Formula & Space group & Case & Theory & Remark & Result & lab value \\
\hline
Cd4Mg2SeS5 & P3m1 & - & HSE06@PBE & - & calculated band gap 1.87 eV & - \\
WMoS4 & P-3m1 & - & r2SCAN+rVV10 & - & calculated band gap 0.99 eV & WMoS4 (alloy, P63/mmc): band gap = 1.4 eV (photoluminescence at ambient conditions) \\
InAlP2 & P-4m2 & - & GFN1-xTB (tight binding) & - & bulk modulus B 70 GPa & - \\
Mo3RuCo2Si3 & P3m1 & - & DFT-PBE & - & crystal density 7.238 g cm⁻³; mean nearest-neighbour (NN) spacing 2.414 Å; lattice parameter a 3.969 Å; unit-cell edge length c 9.937 Å; average Co-site bond length (8 nearest neighbors) 2.441 Å & - \\
CaGaGeH & P3m1 & +2% biaxial strain in the (0001) plane, other dimensions held & PET-OMAD-S (machine-learned potential) & - & lowest optical phonon frequency at Γ (imaginary shown as negative) 131.6 1/cm & - \\
AgCu2In & F-43m & at 6 GPa & DFT-PBE & - & density of states N(E) averaged over approximately EF ± 0.2 eV 0.267 states/eV per atom; mean carrier speed at the Fermi energy 12.88 10⁵ m/s & - \\
fluorite-type CoSi2 & Fm-3m & -1.5% biaxial strain in the (111) plane & DFT-r2SCAN & - & cell volume per atom 12.3 Å^3/atom & unstrained CoSi2 (Fm-3m): volume = 12.87 Å³/atom (diffraction) \\
LaYAl2O6 & I-42m & - & DFT-PBEsol & - & E_f -3.38 eV/atom & - \\
LaNiSi & I4_1md & -2% biaxial strain parallel to (001) & r2SCAN+rVV10 & - & density of states N(E) averaged over approximately EF ± 0.2 eV 0.680 states/eV per atom & - \\
Ga2AlP3 & I-4m2 & -2.4% biaxial strain parallel to (001) & GFN1-xTB (tight binding) & - & lowest optical phonon frequency at Γ (imaginary shown as negative) 85.48 1/cm & - \\
Ag2YAuCl6 & Fm-3m & - & WC & doubtful: it includes the strain energy of another functional's geometry & E_f -0.75 eV/atom & - \\
Sr2ZrSnO6 & P4/mmm & - & rigid-ion Morse (force field) & - & elastic stiffness constant C44 79.10 GPa & - \\
Be4HfTi3Si4 & P2/m & [010]–[001] shear strain: +3% & DFT-PBEsol & - & mean nearest-neighbour (NN) spacing 2.286 Å; minimum first-shell distance around Si 2.096 Å; longest center-to-vertex distance in the Si coordination polyhedron 2.138 Å & - \\
Co2NiCu & R3m & - & MACE-MPA-0 (machine-learned potential) & - & G_VRH 87.00 GPa; VRH Young's modulus 224.7 GPa; elastic stiffness constant C11 326.4 GPa; elastic stiffness constant C12 125.7 GPa; elastic stiffness constant C13 95.12 GPa; elastic stiffness constant C33 330.3 GPa & - \\
4H-SiC & - & +2.4% biaxial strain parallel to (0001) & GFN1-xTB (tight binding) & - & E_strained − E_unstrained 19.08 meV/atom; mean biaxial stress (tension positive) 10.83 GPa & - \\
ScGe2SbTe5 & P3m1 & -0.5% biaxial strain parallel to (0001) & rev-vdW-DF2 & - & relative change in the (0001) interplanar spacing 0.369 % & - \\
BeO & F-43m & - & DFT-r2SCAN & - & cell volume per atom 6.9 Å^3/atom & BeO (P63mc): volume = 6.90 Å³/atom (diffraction) \\
Lu2Sn2O7 & C2/m & - & optB88-vdW & - & calculated direct gap Eg,dir 2.738 eV & - \\
HfZrMo4 & F-43m & - & DFT-PBEsol & - & lowest optical phonon frequency at Γ (imaginary shown as negative) 139.1 1/cm & - \\
W3MoS8 & Pmm2 & - & PBE+D3(BJ) & - & lattice parameter a 3.153 Å; b-axis lattice constant 12.12 Å; unit-cell edge length c 5.461 Å; crystal density 7.197 g cm⁻³; mean nearest-neighbour (NN) spacing 2.404 Å; minimum first-shell distance around W 2.399 Å & - \\
PbHgS2 & P-6m2 & - & DFT (LDA) & doubtful: it includes the strain energy of another functional's geometry & E_f -0.17 eV/atom & - \\
4H-CdTe & P6_3mc & - & revPBE+D3 & - & calculated band gap 0.88 eV & CdTe (zincblende, F-43m): band gap = 1.56 eV (300 K) \\
HfRhGe & P-62m & +3% biaxial strain parallel to (10-10) & DFT-r2SCAN & - & cell volume per atom 16.8 Å^3/atom & - \\
HfPdSi & Pnma & P = 10 GPa & DFT-HSE06 & doubtful: the step to a band edge, which was taken from another method's bands, may not hold here & calculated band gap 0.00 eV & - \\
colquiriite-type LiCaCrF6 & - & - & DFT-PBEsol & - & magnetic moment per atom 0.33 μ_B/atom & - \\
NaLaMn2O6 & P4/mmm & ferromagnetically ordered & DFT-PBEsol & - & cell volume per atom 10.7 Å^3/atom & - \\
CdIn2GeO6 & P-6m2 & - & AM05 & - & calculated band gap 0.00 eV & - \\
Hg3SeTe2 & I-4m2 & - & DFT (LDA) & - & elastic-constant Debye temperature TD 139.1 K & - \\
B11 TiAg & P4/nmm & -1.5% uniaxial strain along [100] & DFT-PBEsol & - & unit-cell edge length c 8.108 Å; crystal density 7.853 g cm⁻³; mean nearest-neighbour (NN) spacing 2.796 Å; minimum first-shell distance around Ti 2.762 Å; longest center-to-vertex distance in the Ti coordination polyhedron 2.896 Å; average strain perpendicular to the loading direction 0.427 % & unstrained TiAg (B11, P4/nmm): a = 2.9, c = 8.14 Å \\
HfZrTiN3 & P3m1 & -2.4% biaxial strain parallel to (0001) & optB88-vdW & - & density of states N(E) averaged over approximately EF ± 0.2 eV 0.344 states/eV per atom & - \\
KLaSn2O6 & P4/mmm & +2% biaxial strain in the (110) plane & HSE03 & - & calculated direct gap Eg,dir 2.579 eV & - \\
YSc2In3N6 & C2/m & +1% biaxial strain in the (010) plane & HSE03 & - & calculated band gap 2.67 eV & - \\